Calculations on trigonal Sn3GeO8 in P3221, no. 154 with r²SCAN yield an incompressibility of 19 GPa.

Calculations on rhombohedral PtS2 in R-3m, no. 166 with r2SCAN+rVV10 yield an incompressibility of 48 GPa.

With r²SCAN, we obtain for cubic LaYPd4 in F-43m, no. 216 an incompressibility of 122 GPa.

Calculations on hexagonal Nb2CdC in P63/mmc, no. 194 with r²SCAN yield an incompressibility of 158 GPa.

Calculations on ilmenite-type MgSnO3 in R-3, no. 148 with r²SCAN yield an incompressibility of 160 GPa.

Calculations on orthorhombic LaNi2Zn5 in Immm, no. 71 with r²SCAN yield an incompressibility of 86 GPa.

Calculations on Ba3Zr2O7 in I4/mmm with r²SCAN yield an incompressibility of 130 GPa.

With r2SCAN+rVV10, we obtain for tetragonal LaIrAs in I41md, no. 109 an incompressibility of 129 GPa.

With r²SCAN, we obtain for Nb2RuAl3 in P63/mmc an incompressibility of 179 GPa.

With r2SCAN+rVV10, we obtain for tetragonal Mg2CdZn2S5 in I-4m2, no. 119 an incompressibility of 69 GPa.

With r2SCAN+rVV10, we obtain for tetragonal LaZnSbO in P4/nmm, no. 129 an incompressibility of 69 GPa.

With r2SCAN+D4, we obtain for orthorhombic AuGeTe in Pmn21, no. 31 an incompressibility of 35 GPa.

Calculations on orthorhombic KCdScTe3 in Cmcm, no. 63 with r2SCAN+rVV10 yield an incompressibility of 25 GPa.

With r²SCAN, we obtain for orthorhombic HoRhGe in Pnma, no. 62 an incompressibility of 132 GPa.

Calculations on Sr3Y2Ge3O12 garnet with r²SCAN yield an incompressibility of 113 GPa.

With r²SCAN, we obtain for tetragonal SrCu4Sn2 in I4/mcm, no. 140 an incompressibility of 84 GPa.

With r²SCAN, we obtain for orthorhombic YRhGa in Pnma, no. 62 an incompressibility of 118 GPa.

With r²SCAN, we obtain for hexagonal SrGaAsO in P63mc, no. 186 an incompressibility of 65 GPa.

In experiments on Mg2TiO4 (cubic inverse spinel, Fd-3m), the bulk modulus is 152 GPa (ultrasonic measurements). Calculations on tetragonal Mg2TiO4 in P4122, no. 91 with r2SCAN+U yield an incompressibility of 160 GPa.

Calculations on Hf2NbMn3 in P63/mmc with r²SCAN yield an incompressibility of 105 GPa.

Calculations on GaTiTaO6 in P42nm with r²SCAN yield an incompressibility of 236 GPa.

Calculations on orthorhombic HfCoGe in Pnma, no. 62 with r²SCAN yield an incompressibility of 164 GPa.

With r2SCAN+rVV10, we obtain for monoclinic Nb2PdSe6 in C2/m, no. 12 an incompressibility of 41 GPa.

Calculations on tetragonal Ag2InAlSe4 in I-4, no. 82 with r2SCAN+rVV10 yield an incompressibility of 57 GPa.

With r2SCAN+rVV10, we obtain for monoclinic Cd2PCl2 in P21/c, no. 14 an incompressibility of 48 GPa.

Calculations on scheelite HoAsO4 with r2SCAN+rVV10 yield an incompressibility of 174 GPa.

Calculations on hexagonal LaAuO2 in P63/mmc, no. 194 with r²SCAN yield an incompressibility of 106 GPa.

With r2SCAN+rVV10, we obtain for CaFe2O4-type SrIn2O4 an incompressibility of 151 GPa.

In experiments on AlF3 (R-3c), the bulk modulus is 53.06 GPa (powder, 295 K, diamond-anvil X-ray diffraction). Calculations on cubic AlF3 with r²SCAN yield an incompressibility of 136 GPa.

With r²SCAN, we obtain for orthorhombic Sc2ZnS in Cmcm, no. 63 an incompressibility of 92 GPa.

Calculations on orthorhombic Mg5Se4S in Immm, no. 71 with r²SCAN yield an incompressibility of 69 GPa.

Calculations on monoclinic Ag2CdSiSeS3 in Cm, no. 8 with r2SCAN+rVV10 yield an incompressibility of 60 GPa.